Crystal, Space group, Case, Method, Remark, Result, lab value
Ba3NbAs3O, "Pnma, no. 62", -, r2SCAN, -, total magnetic moment per atom 0.00 μB per atom, -
wolframite-type ScNbO4, -, -, HSE06, -, calculated lowest direct bandgap 5.17 eV; calculated electronic band gap E_g with SOC included 5.13 eV, "band gap = 4.8 eV (monoclinic wolframite-type, powder, UV-vis diffuse reflectance), optical gap = 4.8 eV (from a fit with excitons, not a Tauc plot, at room temperature, by diffuse reflectance, on a powder)"
thulium cadmium germanide Tm2CdGe2, "P4/mbm, no. 127", -, r2SCAN, 4f moments left out, total magnetic moment per atom 0.00 μB per atom, -
gadolinium indium oxide Gd3InO6, "Ia-3, no. 206", temperature: 300, "Boltzmann equation in PET-OMat, on a structure that the potential relaxed and DFT didn't", -, "mode-averaged relative phonon linewidth ⟨Γ/ω⟩ (MLFF + BTE, 300 K) 2.88 %; fractional contribution of the wave-like channel to κ_ph at T = 300 K from the BTE using a machine-learning potential (MLP) 11.70 %; four-phonon scattering fraction for heat-carrying phonons at 300 K (BTE, MLIP) 3.3 %; phonon mean free path at which the normalized cumulative κ_L reaches 0.5 (BTE with an MLFF, T = 300 K) 73.0 nm", -
CuGaGeS4, I-4, -, r2SCAN, -, shear modulus of elasticity 34 GPa; Young's modulus E 83 GPa, -
Ti2AsTe2, "R-3m, no. 166", -, r2SCAN+rVV10, -, compression modulus 44 GPa, -
thulium tantalum germanide TmTaGe, "P4/nmm, no. 129", -, "r2SCAN, for the best-conducting or the mean polarisation", above a zero of ε1 at 1.02 eV that is too damped to count, lowest plasmon energy for the electric field along the most conductive direction or averaged over directions 17.40 eV, -
Ti-Au compound TiAu2, "I4/mmm, no. 139", -, r2SCAN, -, calculated E_g 0.00 eV, -
hafnium germanide Hf2Ge, "P63/mmc, no. 194", -, r2SCAN+rVV10, -, formation enthalpy -0.48 eV atom⁻¹, -
Ca-Mg-Zn compound CaMg4Zn2, "P42/mnm, no. 136", -, r2SCAN, -, "defect-free London length λ_L calculated with r2SCAN, including the spin-orbit correction if any 47 nm; clean-limit coherence length (r2SCAN, with any SOC correction) 1572 nm; λ⟨ω²⟩ (r2SCAN, with any SOC correction) 131 meV²; logarithmic average phonon frequency ω_log in r2SCAN, including any spin-orbit correction 12.9 meV", -
sodium silver oxide Na3AgO2, "Ibam, no. 72", -, BSE on r2SCAN, -, O K-edge linear dichroism 1.248 Mb; energy of the first O K-edge peak below the conduction band minimum (BSE) -0.2 eV, -
In2AlP3, I-4m2, -, HSE06, -, phonon thermal conductivity in the direction of highest conductivity at 300 K from HSE06 Boltzmann transport calculations 40.27 W/m·K, -
Cu2HgGeSeS3, "Cm, no. 8", -, Boltzmann equation in r2SCAN, -, "ratio of coherence conductivity κ_c to total lattice thermal conductivity κ_L at 300 K (BTE with the r2SCAN functional) 7.05 %; κ_L anisotropy (max/min) at 300 K from the r²SCAN phonon BTE 1.71; r2SCAN BTE phonon thermal conductivity κ_ph in the direction of poorest heat conduction at 300 K 1.05 W/m·K; mode-averaged phonon linewidth normalized by frequency at 300 K with the r2SCAN meta-GGA 3.7 %; κ_l,avg at T = 300 K (r²SCAN) 1.49 W/m·K", -
thallium hafnium telluride TlHfTe2, "P-3m1, no. 164", -, r2SCAN, -, volume 30.7 A^3/atom, -
LiSi2N3, "Cmc21, no. 36", -, "an independent-particle absorption spectrum (r2SCAN, shifted to G0W0's gap)", "by direct transitions alone, 0.44 eV above the indirect gap", threshold energy hν for an absorption coefficient of 1 per micron 7.88 eV, -
ZrTiN2, P4/mmm, -, r2SCAN, -, volume 10.9 A^3/atom, -
Ba-Au compound BaAu5, "P6/mmm, no. 191", -, "HSE06, intrinsic part, bands filled at 300 K", -, spin-Hall conductivity (SHC) at the HSE06 level 113 ħ/e S/cm; HSE06 spin Hall conductivity with spin polarization parallel to the spin current 19 ħ/e S/cm, -
Nd5AsTe4, "R-3m, no. 166", -, "Meep, on r2SCAN+rVV10", -, contrast for dense lines and spaces on the mask 94.8 %; best focus (BF) difference between two pitches on the photomask 7.1 nm, -
Al2SiTe (1 1 0), "I-42d, no. 122", -, r2SCAN+rVV10, -, γ_surf 0.84 J/m^2, -
B2 HfRu, Pm-3m, -, r2SCAN, -, "ρ_ph(300 K) along the best-conducting direction (r2SCAN) 5.57 μΩ cm; ratio of the largest to the smallest principal resistivity calculated with r2SCAN 1.00; phonon-limited resistivity at 77 K from the Ziman formula (r2SCAN) 0.76 μΩ cm; r2SCAN relative temperature coefficient of the electron-phonon resistivity, d(ln ρ)/dT, at 300 K 0.368 % per K; r2SCAN Drude scattering time τ at 300 K 50.2 fs; ħω_p (r²SCAN) 4.18 eV", -
SrLaMgNbO6 (0 0 1), "Pc, no. 7", -, r2SCAN, -, γ_surf 1.34 J/m^2, -
Rh-Pt compound Rh13Pt3, "Amm2, no. 38", "wavelength: 532, thickness: 10", PBEsol, -, color coordinate b* 4; CIELAB chroma 4; planar-surface α_s 16 %; luminous transmittance in daylight (10 nm film) 11 %; hyperbolic bandwidth 0.00 eV; ΔR between polarizations at 532 nm 0 points, -
Cu2SiSe3, "Cc, no. 9", -, phonons at Γ and the response to a field (r2SCAN+rVV10), -, ε_s (AMSET input) 12.0; polar phonon effective energy ħω_eff 34 meV, -
AuScSeS, "P3m1, no. 156", -, r2SCAN, -, total magnetic moment per atom 0.00 μB per atom, -
CuGeAsTe, "R3m, no. 160", -, r2SCAN+rVV10, "without scattering by electrons; metallic, and in good metals electrons carry most of the heat; the lattice part leaves out scattering by electrons, so may be too high", "electronic thermal conductivity at 300 K from the Wiedemann–Franz law (r2SCAN) 15.00 W/m·K; κ_ph,a (300 K, r2SCAN BTE) 13.30 W/m·K; lattice thermal cond. κ_latt ∥ b (T = 300 K, r2SCAN, Boltzmann eq.) 13.30 W/m·K; phonon thermal conductivity along the c axis at 300 K from r2SCAN Boltzmann transport calculations 12.68 W/m·K; direction-averaged phonon thermal conductivity of the isotopically pure crystal at 300 K from the Boltzmann transport equation with r2SCAN 13.46 W/m·K; r2SCAN Boltzmann-transport lattice thermal conductivity κ_l along the best-conducting direction at 300 K 13.30 W/m·K", -
CdGaON, "Pmc21, no. 26", -, r2SCAN, -, ρ_calc 6.44 g/cm3; E_compound − E_competing phases 162 meV/atom; E_coh per atom 3.70 eV atom⁻¹, -
lithium niobium oxide LiNb2O5, "P1, no. 1", -, r2SCAN, -, compression modulus 128 GPa, -
CaMg6MnO8, P4/mmm, (112) surface, r2SCAN+U, -, γ_surf 2.35 J/m^2, -
lanthanum molybdenum oxide LaMoO3, "Pnma, no. 62", -, r2SCAN+U, -, total magnetic moment per atom 0.00 μB per atom, -
gadolinium zinc nitride GdZn3N3, "P63/mmc, no. 194", -, "harmonic phonons (r2SCAN, with PBEsol's Born charges)", -, "zero-point energy (r2SCAN) 53.4 meV/atom; maximum phonon wavenumber at the r2SCAN level 635 cm^-1; min. cell-doubling phonon freq. (r2SCAN, imaginary as negative) 29 cm^-1; r2SCAN ratio of the top to the bottom of the first phonon gap (1 if gapless) 1.03; harmonic vibrational heat capacity per unit volume at 298 K calculated with r2SCAN 2.741 MJ/(m³·K)", -
CaPdIn2, Cmcm, -, r2SCAN, -, ρ_calc 6.87 g/cm3; E_compound − E_competing phases -42 meV/atom; E_coh per atom 3.46 eV atom⁻¹; electronic density of states at the Fermi level N(E_F) 0.39 per eV per atom, -
Cs2SiH6, "Fm-3m, no. 225", -, HSE06, -, total magnetic moment per atom 0.00 μB per atom, -